terbium nitride (Fm-3m, no. 225), uniaxial ε_[111] = +1.6%, ε⊥ = 0
functional: GGA-PBE
remark: doubtful
mean density of states in a window of roughly ±0.2 eV centred on EF: 1.024 states/eV per atom
spin polarization near the Fermi level: -93.54 %

ordered Cd0.75Zn0.25O (Imm2, no. 44)
functional: GGA-PBE
theoretical bandgap energy: 0.00 eV
expt.: Cd0.75Zn0.25O (alloy, Fm-3m): optical gap = 2.8 eV

Fe3RhN (iron rhodium nitride) (Pm-3m, no. 221), +1.6% (111) biaxial strain
functional: MACE-MPA-0 (machine-learned potential)
E(ε) − E(0): 5.092 meV/atom
avg. in-plane stress (+ = tension): 4.416 GPa

HgZnSiSe2S2 (P-4, no. 81), +3% (110) biaxial strain
functional: GGA-PBEsol
effective mass of electrons: 0.18 m0

intermetallic InCu2 (P6/mmm, no. 191), with the lattice vectors of LaCu2
functional: DFT-LDA
mean density of states in a window of roughly ±0.2 eV centred on EF: 0.397 states/eV per atom
mean Fermi velocity ⟨vF⟩: 9.670 10⁵ m/s

ordered Mg0.25Cd0.75O (P3m1, no. 156)
functional: GGA-PBEsol
theoretical density: 5.804 g cm⁻³
mean nearest-neighbour (NN) spacing: 2.113 Å
lattice parameter a: 3.523 Å
length of lattice vector c: 22.65 Å
mean distance between the cadmium site and the 4 closest atoms: 2.181 Å

PdSeO3, sheet, -1.5% biaxial strain in its plane
functional: r2SCAN meta-GGA
remark: doubtful: it includes the strain energy of another functional's geometry
E(ε) − E(0): 2.200 meV/atom

Ba2HfPbO6 (barium hafnium lead oxide) (P4/mmm, no. 123), +1% (001) biaxial strain
functional: GGA-PBE
average volume per atom: 15.8 A^3/atom

ordered W0.75Mo0.25SSe (P3m1, no. 156), -1% (0001) biaxial strain
functional: PBE+D3(BJ)
effective mass of electrons: 0.52 m0

YCu2Ge2 (yttrium copper germanide) (I4/mmm, no. 139)
functional: GGA-PBEsol
mean density of states in a window of roughly ±0.2 eV centred on EF: 0.226 states/eV per atom

Fe3CoB2 (iron cobalt boride) (Fmm2, no. 42)
functional: DFT-LDA
net spin moment: 0.86 μB per atom

Al7Ga2P3As6 (Cm), -1.5% uniaxial strain along [100]
functional: HSE06@PBE
theoretical smallest valence-to-conduction band gap at the same k-point: 2.472 eV

intermetallic NbW2Al6 (C222, no. 21)
functional: GGA-PBEsol
theoretical bandgap energy: 0.00 eV

Re2HgGa (P4/mmm)
functional: PET-OMat-S (machine-learned potential)
enthalpy of formation: 0.70 eV atom⁻¹

rubidium auride (Pm-3m, no. 221)
functional: HSE06@PBE
theoretical smallest valence-to-conduction band gap at the same k-point: 2.020 eV

W2MoN3 (tungsten molybdenum nitride) (P-6m2, no. 187), -2% (0001) biaxial strain
functional: PET-MAD-S 1.6 (machine-learned potential)
E(ε) − E(0): 15.13 meV/atom
avg. in-plane stress (+ = tension): -13.10 GPa

Fe8Ni15C6 (iron nickel carbide) (Fm-3m, no. 225)
functional: GGA-PBE
enthalpy of formation: 0.10 eV atom⁻¹

KMnP (potassium manganese phosphide) (P4/nmm, no. 129), under 8 GPa pressure
functional: GGA-PBE
remark: not the ground state
theoretical density: 3.957 g cm⁻³
mean nearest-neighbour (NN) spacing: 2.520 Å
shortest bond length from K to its first coordination sphere: 3.012 Å
longest K bond length in the first coordination shell: 3.383 Å
ΔV/V0: -31.67 %

Zr2Ti4NbN7 (zirconium titanium niobium nitride) (R-3m, no. 166)
functional: GGA-PBE
enthalpy of formation: -1.61 eV atom⁻¹

CrTiCN (R3m, no. 160)
functional: r2SCAN meta-GGA
mean density of states in a window of roughly ±0.2 eV centred on EF: 0.360 states/eV per atom
mean Fermi velocity ⟨vF⟩: 3.880 10⁵ m/s
spin polarization near the Fermi level: 46.20 %
largest on-site spin moment: 2.544 μB

natrite (sodium carbonate)
functional: revPBE
theoretical bandgap energy: 4.37 eV

Ba2LaCu3O7 (Pmmm), at 2.5 GPa
functional: GGA-PBEsol
remark: doubtful
mean density of states in a window of roughly ±0.4 eV centred on EF: 0.345 states/eV per atom

NbWSi4 (P21/m), -1.2% biaxial strain in the (001) plane
functional: GGA-PBEsol
average volume per atom: 13.6 A^3/atom

tetragonal La2CoO4 (I4/mmm), -1% biaxial strain in the (110) plane
functional: GGA-PBE
net spin moment: 0.22 μB per atom

cadmium fluoride, sheet, uniaxial Δa/a0 = +3.2%, with a the shortest lattice vector
functional: r2SCAN meta-GGA
E(ε) − E(0): 4.100 meV/atom
uniaxial stress (tension positive): 1.302 N/m

SnGe2 (P3m1)
functional: DFT-LDA
mean density of states in a window of roughly ±0.2 eV centred on EF: 0.040 states/eV per atom
polycrystalline shear modulus in the Voigt-Reuss-Hill approximation: 40.12 GPa
VRH Young's modulus: 98.42 GPa
elastic stiffness coefficient c11: 117.5 GPa
elastic stiffness coefficient c12: 34.32 GPa
elastic stiffness coefficient c13: 26.90 GPa

NiAgCu2 (P21/m), -3% biaxial strain in the (010) plane
functional: GGA-PBEsol
longest Ag bond length in the first coordination shell: 2.735 Å
out-of-plane strain normal to (010): 3.648 %

ordered W0.25Mo0.75O3 (Pm, no. 6), -1.2% [100] uniaxial strain
functional: rev-vdW-DF2
lattice parameter a: 3.822 Å
lattice parameter b: 3.731 Å
length of lattice vector c: 14.25 Å
theoretical density: 5.423 g cm⁻³
mean nearest-neighbour (NN) spacing: 1.780 Å
shortest bond length from W to its first coordination sphere: 1.710 Å

NaWO3 (Pm-3m)
functional: GGA-PBE
remark: doubtful
mean density of states in a window of roughly ±0.2 eV centred on EF: 0.198 states/eV per atom

Li4Fe3NiO8 (lithium iron nickel oxide) (R-3m, no. 166)
functional: WC
remark: doubtful
mean density of states in a window of roughly ±0.4 eV centred on EF: 0.627 states/eV per atom
spin polarization near the Fermi level: -62.53 %

cubic gallium nitride, with the lattice vectors of AlN
functional: DFT-LDA
direction-averaged optical dielectric constant: 5.481
expt.: unstrained GaN (zinc blende, F-43m): electronic permittivity = 5.35 (single crystal, 300 K)

ordered Si0.5Ge0.5 (P63mc, no. 186), (0001) biaxial strain, ε∥ = -4.5%, ε⊥ = 0
functional: GGA-PBEsol
frequency of the lowest Γ-point optical mode (negative values denote imaginary frequencies): 46.50 cm⁻¹